monoclinic Tc2MoBa3O9 in C2/m; r2SCAN+U; largest atomic moment 1.49 μB; magnetisation 0.00 T
orthorhombic RaGeF4 in Aem2; r2SCAN+rVV10; energy of formation -3.26 eV/atom
hexagonal IrYGe in P-6m2; PBE; computed band gap 0.00 eV
monoclinic FeCsSe2 in C2/c, element: Fe; r2SCAN+rVV10; range of the isomer shifts of ⁵⁷Fe's sites 0.00 mm/s; quadrupole splitting of ⁵⁷Fe 0.21 mm/s
tetragonal OsFeO4 in I41md; r2SCANh; computed least direct gap 1.17 eV; density 8.14 g/cm³
trigonal HfInSe3 in P-3m1; a fit to the RPA's screening (on r2SCAN's bands); inverse range of the screening 1.22 Å⁻¹
tetragonal ReCrB in P4/mbm; r2SCAN; largest atomic moment 1.09 μB; magnetisation 0.00 T; size of the spin polarisation at Fermi level 0.0 %; lead of parallel spins over the best other order -11 meV per magnetic atom
hexagonal Pt3NaB in P6/mmm; r2SCAN; volume 14.8 Å³/atom; vs expt.: volume 14.67 Å³/atom (diffraction)
rocksalt BaO in Fm-3m; HSE06; volume 21.2 Å³/atom
AgAuO2 in I41/amd; r2SCAN+rVV10; net moment 0.00 μB/atom
monoclinic CoFeB4 in P21/m; PBE; density 6.04 g/cm³; energy above competing phases 84 meV/atom; cohesive energy 6.02 eV/atom; states at Fermi level 0.50 per eV per atom
tetragonal Os4SrSi4 in P42/nmc; r2SCAN; computed band gap 0.00 eV
monoclinic PdSrCl6 in C2/c; r2SCAN+rVV10; energy of formation -1.49 eV/atom
cubic EuAgCs2Cl6 in Fm-3m; r2SCAN; net moment 0.60 μB/atom
LiNbO3-type MgTiO3 in R3c; r2SCANh; computed band gap 4.83 eV; vs expt.: MgTiO3 (geikielite, R-3): band gap 3.7 eV
monoclinic Cd2Ba2As3 in C2/m; HSEsol; computed least direct gap 0.62 eV; density 6.13 g/cm³; energy above competing phases -3 meV/atom
Li2PtO3 in C2/m, no spin; r2SCAN; density 7.59 g/cm³; cohesive energy 4.29 eV/atom
triclinic SrCaC2O6 in P-1; r2SCAN; volume 12.8 Å³/atom; vs expt.: SrCaC2O6 (Pmc21): volume 12.24 Å³/atom (diffraction)
hexagonal BiPtK in P63/mmc, spin-restricted; HSE06; energy of formation -0.23 eV/atom
trigonal InBa4SbTe4 in P3m1; r2SCAN+rVV10; net moment 0.00 μB/atom
trigonal Hf2AsON in P3m1; r2SCANh; net moment 0.00 μB/atom
Rb2PH2 in Imm2; r2SCAN; net moment 0.00 μB/atom
rhombohedral MnGeB2O6 in R-3; HSE06; band gap by HSE06 5.08 eV
triclinic VMnF6 in P-1; r2SCAN+U; energy of formation -3.02 eV/atom